Computed values

At the PET-MAD-S 1.6 (machine-learned potential) level, monoclinic GaAlO3 (C2/m) (-2% biaxial strain in the (001) plane) shows an energy relative to the unstrained cell of 10.00 meV/atom and a mean in-plane stress, positive in tension of -8.237 GPa. In the lab, unstrained MnBi (P63/mmc) shows an ordered moment of 3.5 μB (single crystal, for Mn, 300 K, single-crystal neutron diffraction). According to rVV10, hexagonal MnBi (P6₃/mmc) (under biaxial strain of +2.4% in the (0001) plane, other dimensions fixed) has a density of states within about 0.2 eV of the Fermi level of 0.481 states/eV per atom, a mean Fermi velocity of 5.271 10⁵ m/s, a spin polarisation near the Fermi level of 2.44 %, a largest spin moment on one atom of 3.547 μB and a mean in-plane stress, positive in tension of 2.727 GPa. In experiments on BiTaO4 (P-1), the band gap is 3.06 eV (powder, UV-vis diffuse reflectance). According to PBE0@PBE, orthorhombic BiTaO₄ (Pmn2₁) has a calculated smallest direct gap of 4.804 eV. According to PBE, Cd5MgTe6 (C2/m) has a volume of 29 Å³/atom. According to SCAN, HfTa2Si6 (C222) (+2.4% biaxial strain in the (010) plane, other dimensions held) has a density of states within about 0.2 eV of the Fermi level of 0.220 states/eV per atom. At the LDA level, monoclinic Re₃SnS₆Se₂ (Pm) shows a density of states within about 0.4 eV of the Fermi level of 0.322 states/eV per atom. According to r²SCAN, rhombohedral CuZnSe₂ (R3m) has a formation energy of -0.5 eV/atom. According to PBE, a freestanding sheet of WVSe₄ has a mean distance to the nearest neighbour of 2.519 Å, a height between the outermost atoms of 3.284 Å, a lattice constant a of 3.315 Å, a lattice constant b of 5.792 Å and a mean distance from the V site to its 6 nearest neighbours of 2.513 Å. At the PBEsol level, monoclinic Ta₇WC₆Si₂ (Cm) (remark: doubtful: it includes the strain energy of another functional's geometry) shows a formation energy of -0.3 eV/atom. According to rev-vdW-DF2, orthorhombic PdNiGe₂ (Pmn2₁) (+2.25% (001) biaxial strain) has a density of states within about 0.2 eV of the Fermi level of 0.305 states/eV per atom. At the PBEsol level, trigonal Li₂MnN₂ (P3̄m1) (uniaxial [11̄00] strain of +1.5%, laterally clamped) shows a calculated band gap of 0.3 eV. According to PBEsol+SOC, trigonal Cs₂PdC₂ (P3̄m1) has an electron effective mass of 0.44 m_e. According to PBEsol, cubic AuZn (Fd3̄m) (in the LiZn lattice) has a density of states within about 0.2 eV of the Fermi level of 0.219 states/eV per atom and a mean Fermi velocity of 14.90 10⁵ m/s. At the LAK level, monoclinic ordered SnS₀.₆Se₁.₄ (Cm) shows a calculated band gap of 1.2 eV. At the vdW-DF-cx level, cubic W₃Pt (Pm3̄m) shows a calculated band gap of 0.0 eV. According to MACE-MPA-0 (machine-learned potential), orthorhombic CdHg₂Te₃ (C222) has a lowest optical phonon at the zone centre (negative if imaginary) of 24.07 cm⁻¹. According to PBEsol, PbZnSeTe (R3m) has a volume of 25 Å³/atom. According to PBEsol, Na3Cu5O4 (Cm) (-0.8% biaxial strain in the (001) plane) (remark: doubtful) has a strain normal to the (001) plane of 1.036 %. According to PBE, trigonal Cs₃BiSbBr₉ (P3m1) has an electron effective mass of 0.44 m_e. According to PW91, monoclinic Na₃AuH₄O₄ (Cm) has a calculated band gap of 0.2 eV. When GaN (P63mc) is measured, the band gap is 3.42 eV (direct). According to GW (G0W0@PBE), wurtzite GaN has a calculated smallest direct gap of 2.803 eV. At the WC level, a freestanding sheet of ordered W₀.₂₅Mo₀.₇₅S₀.₂₅Se₁.₇₅ (biaxial strain ε∥ = +2%) (remark: doubtful) shows an electron affinity of 4.3 eV. At the r²SCAN level, monoclinic NbTi₃O₈ (P2/m) shows a calculated band gap of 0.0 eV. As measured, unstrained Na2O (Fm-3m) has a volume of 14.25 Å³/atom (diffraction). According to r²SCAN, antifluorite Na₂O (ε_[111] = +2.4%, uniaxial) has a volume of 14 Å³/atom. According to PBEsol+D3, tetragonal CdGaAlSe₄ (I4̄) has a volume of 24 Å³/atom. According to r²SCAN, monoclinic RuIrGeSi (P2₁) has a density of states within about 0.2 eV of the Fermi level of 0.663 states/eV per atom. At the HSE06@PBE level, orthorhombic Sn₆O₅Se (Amm2) shows a calculated smallest direct gap of 1.389 eV. As measured, Si0.5Ge0.5 (alloy, amorphous) has an optical gap of 1.45 eV (film, hydrogenated a-Si,Ge:H, about 50 at.% Ge, glow discharge, Tauc plot). At the HSE06 level, zinc-blende Si₀.₅Ge₀.₅ (ε_[111] = -1%, uniaxial) shows a calculated band gap of 1.0 eV. According to r²SCAN, In3GaTe3Se (Immm) has a lattice constant a of 6.072 Å, a lattice constant b of 6.126 Å, a lattice constant c of 12.02 Å, a density of 6.507 g/cm³, a mean distance to the nearest neighbour of 2.947 Å and a shortest distance from Te to its first shell of neighbours of 2.969 Å. According to GFN1-xTB (tight binding), W3MoSe8 (P-6m2) (+3% uniaxial strain along [11-20]) has a volume of 19 Å³/atom. According to PET-OMat-S (machine-learned potential), cubic Cs₂VPbI₆ (Fm3̄m) has a volume of 45 Å³/atom. As measured, unstrained Si2N2O (Cmc21) has a volume of 11.70 Å³/atom (diffraction). At the PET-OMat-S (machine-learned potential) level, orthorhombic Si₂N₂O (Cmc2₁) (ε_[001] = +2%, uniaxial) shows a volume of 12 Å³/atom.